{"compound": "ordered Sn0.75Si0.25C", "space_group": "P-43m, #215", "system": "+1.6% biaxial strain in the (001) plane", "method": "PBE+D3", "hole mass (harmonic mean over directions) [m_e]": 0.515, "energy relative to the unstrained cell [meV/atom]": 5.825, "mean in-plane stress, positive in tension [GPa]": 3.866}
{"compound": "Cd3TeS2", "space_group": "Cmc21, #36", "system": "+3.6% uniaxial strain along [100]", "method": "HSE06@PBE", "theoretical smallest direct gap [eV]": 1.671}
{"compound": "Na2LaYO4", "space_group": "C2/m", "system": "-3% uniaxial strain along [100]", "method": "GW (G₀W₀@PBE)", "theoretical band gap [eV]": 5.71}
{"compound": "ordered YCI0.5Br0.5", "system": "two-dimensional crystal, +3% uniaxial strain in its plane, at right angles to a shortest lattice vector", "method": "SevenNet-l3i5 (machine-learned potential)", "energy relative to the unstrained cell [meV/atom]": 2.555, "uniaxial stress, positive in tension [N/m]": 1.156}
{"compound": "ordered Hf0.5Zr0.5S2", "system": "two-dimensional crystal", "method": "DFT (PBEsol)", "hole mass (harmonic mean over directions) [m_e]": 0.241}
{"compound": "ZrNbSi2", "space_group": "Pmmm", "system": "at 2.5 GPa", "method": "WC", "density of states within about 0.2 eV of the Fermi level [states/eV per atom]": 0.564}
{"compound": "ordered WVS2.5Te1.5", "space_group": "Cm, #8", "system": "-2.4% biaxial strain in the (100) plane", "method": "r²SCAN+D3(BJ)", "lattice constant a [Å]": 26.18, "lattice constant b [Å]": 3.236, "lattice constant c [Å]": 5.599, "density [g/cm³]": 7.154, "mean distance to the nearest neighbour [Å]": 2.426, "shortest distance from Te to its first shell of neighbours [Å]": 2.680}
{"compound": "ordered CsSn0.5Ge0.5Br3", "space_group": "P4/mmm, #123", "method": "PET-MAD-S 1.6 (machine-learned potential)", "shear modulus (Hill average) [GPa]": 11.47, "Young's modulus (Hill average) [GPa]": 29.35, "elastic constant C11 [GPa]": 45.96, "elastic constant C12 [GPa]": 9.62, "elastic constant C13 [GPa]": 10.00, "elastic constant C33 [GPa]": 48.82}
{"compound": "Cs2LiLuCl6", "space_group": "R-3m, #166", "method": "MACE-MPA-0 (machine-learned potential)", "formation energy [eV per atom]": -2.25}
{"compound": "Li2BiNbS6", "space_group": "R3, #146", "system": "on the lattice of Li2TaNbS6", "method": "DFT (PBE)", "mean distance to the nearest neighbour [Å]": 2.409, "mean distance from the Bi site to its 6 nearest neighbours [Å]": 2.713}
{"compound": "Ga6PAs2Sb3", "space_group": "Pm", "system": "-1.5% uniaxial strain along [001]", "method": "DFT (PBE)", "volume [Å³ per atom]": 26.0}
{"compound": "CaMnBi2", "space_group": "P4/nmm, #129", "system": "+2.4% biaxial strain in the (100) plane", "method": "DFT (PBEsol)", "magnetic moment [μB per atom]": 0.00}
{"compound": "Ti2TaWCo8", "space_group": "R3m, #160", "method": "EAM (force field)", "remark": "without LO-TO splitting", "highest zone-center phonon [cm⁻¹]": 423}
{"compound": "BaPbZr2O6", "space_group": "Pmm2, #25", "system": "-1% uniaxial strain along [010]", "method": "HSE06@PBE", "remark": "doubtful: the k-points may have missed a band edge, or a crossing of bands", "theoretical band gap [eV]": 5.25}
{"compound": "PbYGaO4", "space_group": "I4mm, #107", "method": "DFT (PBEsol)", "remark": "doubtful: it relaxed to a cell whose proportions differ from the given one's by over 8%", "volume [Å³ per atom]": 12.6}
{"compound": "GaAlO3", "space_group": "R3c, #161", "system": "+0.5% uniaxial strain along [1-100]", "method": "DFT (r2SCAN)", "theoretical smallest direct gap [eV]": 4.774, "measured": "GaAlO3 (alloy, R-3c): band gap 6.45 eV (film, XPS energy-loss onset)"}
{"compound": "ordered PbTi0.5Hf0.5O3", "space_group": "P4/mmm, #123", "method": "HSEsol", "theoretical band gap [eV]": 2.81}
{"compound": "BaCaTi2O6", "space_group": "P4/mmm", "method": "HSE06+D3(BJ)", "theoretical smallest direct gap [eV]": 3.479}
{"compound": "Fe3Pd4Ni2Si3", "space_group": "P-3m1, #164", "system": "on the lattice of Fe3Co4Ni2Si3", "method": "AM05", "magnetic moment [μB per atom]": 0.58}
{"compound": "ordered Si0.5Sn0.5", "space_group": "Pmma, #51", "method": "SCAN", "volume [Å³ per atom]": 26.7}
{"compound": "CsSrCl3", "space_group": "Cm", "system": "-0.75% uniaxial strain along [100]", "method": "DFT-LDA", "theoretical smallest direct gap [eV]": 4.899}
{"compound": "Mg2SnSiO6", "space_group": "Cc", "system": "on the lattice of Mg2GeSiO6", "method": "HSE06@PBE", "theoretical band gap [eV]": 4.21}
{"compound": "Cd3GaN", "space_group": "Pm-3m, #221", "method": "RPBE", "theoretical band gap [eV]": 0.00}
{"compound": "ordered Ge1.5Si1.5N4", "space_group": "C2, #5", "system": "-1.5% uniaxial strain along [001]", "method": "DFT (PBEsol)", "lattice constant a [Å]": 9.357, "lattice constant b [Å]": 6.696, "lattice constant c [Å]": 6.504, "density [g/cm³]": 4.681, "mean distance to the nearest neighbour [Å]": 1.766, "shortest distance from N to its first shell of neighbours [Å]": 1.733}
{"compound": "ZrSi5N8", "space_group": "Pm", "system": "+3% biaxial strain in the (010) plane", "method": "DFT (PBE)", "volume [Å³ per atom]": 12.2}
{"compound": "SrFeNC2", "space_group": "P4/mmm, #123", "system": "on the lattice of SrFeNO2", "method": "DFT (PBE)", "remark": "doubtful", "spin polarisation near the Fermi level [%]": 25.56}
{"compound": "ZrSiC2", "space_group": "P63mc, #186", "method": "HSE06@PBE", "theoretical smallest direct gap [eV]": 1.704}
{"compound": "In2GaSb3", "space_group": "Imm2", "method": "PET-OMAD-S+D3(BJ) (machine-learned potential)", "shear modulus (Hill average) [GPa]": 21.52, "Young's modulus (Hill average) [GPa]": 56.00, "Poisson's ratio (Hill average)": 0.301, "Vickers hardness (empirical estimate) [GPa]": 3.249, "longitudinal speed of sound in a polycrystal [km/s]": 3.587, "transverse speed of sound in a polycrystal [km/s]": 1.913}
{"compound": "CdSnO3", "space_group": "R32, #155", "system": "-3% biaxial strain in the (0001) plane", "method": "DFT (r2SCAN)", "remark": "doubtful", "hole mass (harmonic mean over directions) [m_e]": 1.440}
{"compound": "GaN", "system": "-0.75% biaxial strain in the (0001) plane", "method": "Stillinger-Weber (force field)", "volume [Å³ per atom]": 11.4, "measured": "unstrained GaN (P63mc): volume 11.52 Å³/atom (diffraction)"}
{"compound": "B2 AuCd", "system": "+1% biaxial strain in the (110) plane", "method": "WC", "density of states within about 0.2 eV of the Fermi level [states/eV per atom]": 0.251, "mean Fermi velocity [10⁵ m/s]": 14.99}
{"compound": "In2GaTe4", "space_group": "P3m1, #156", "method": "PBE+D3(BJ)", "density [g/cm³]": 5.813, "mean distance to the nearest neighbour [Å]": 2.781, "lattice constant a [Å]": 4.321, "lattice constant c [Å]": 14.31, "mean distance from the Te site to its first shell of neighbours [Å]": 2.838}